Calculated properties

According to r²SCAN+U, Ga4Cu3LaO12 in Im-3, no. 204 has a rigidity modulus of 113 GPa and a Young's modulus (Y) of 288 GPa. At the DFT-r2SCAN level, BiLuCl6 in C2, no. 5 shows a rigidity modulus of 4 GPa and a Young's modulus (Y) of 11 GPa. According to DFT-PBEsol, HfBeGa2 in P4/mmm has a rigidity modulus of 90 GPa and a Young's modulus (Y) of 218 GPa. At the r²SCAN+rVV10 level, MgZnTe3 in Pnma shows a rigidity modulus of 23 GPa and a Young's modulus (Y) of 58 GPa. According to DFT-r2SCAN, Tm6C2O2N in P-3m1, no. 164 has a rigidity modulus of 56 GPa and a Young's modulus (Y) of 146 GPa. At the DFT-r2SCAN level, In5AuS8 in F-43m, no. 216 shows a rigidity modulus of 22 GPa and a Young's modulus (Y) of 61 GPa. According to DFT-r2SCAN, NiFeSi4 in I41/amd, no. 141 has a rigidity modulus of 73 GPa and a Young's modulus (Y) of 194 GPa. At the DFT-r2SCAN level, W3Gd2Ba6O18 in R-3, no. 148 shows a rigidity modulus of 50 GPa and a Young's modulus (Y) of 130 GPa. At the DFT-r2SCAN level, Al3Sc in I4/mmm, no. 139 shows a rigidity modulus of 72 GPa and a Young's modulus (Y) of 170 GPa. In experiments on Al3Sc (Pm-3m), the shear modulus is 68.4 GPa (polycrystal, ultrasonic pulse echo) and the Young's modulus is 164.2 GPa (polycrystal, ultrasonic pulse echo). At the r²SCAN+rVV10 level, HgAsO3 in P-31m, no. 162 shows a rigidity modulus of 24 GPa and a Young's modulus (Y) of 66 GPa. According to r²SCAN+rVV10, AgOs3Re2 in P-6m2, no. 187 has a rigidity modulus of 152 GPa and a Young's modulus (Y) of 392 GPa. According to DFT-r2SCAN, BeTiSi in P-6m2, no. 187 has a rigidity modulus of 110 GPa and a Young's modulus (Y) of 262 GPa. According to r²SCAN+U, Ni5O8 in P2/m, no. 10 has a rigidity modulus of 58 GPa and a Young's modulus (Y) of 141 GPa. According to DFT-r2SCAN, SnAlBeP3 in Imm2, no. 44 has a rigidity modulus of 51 GPa and a Young's modulus (Y) of 126 GPa. According to DFT-r2SCAN, ZrRuOsSi in P4/nmm has a rigidity modulus of 111 GPa and a Young's modulus (Y) of 290 GPa. At the r²SCAN+rVV10 level, Al2MgSi2 in P-3m1, no. 164 shows a rigidity modulus of 40 GPa and a Young's modulus (Y) of 100 GPa.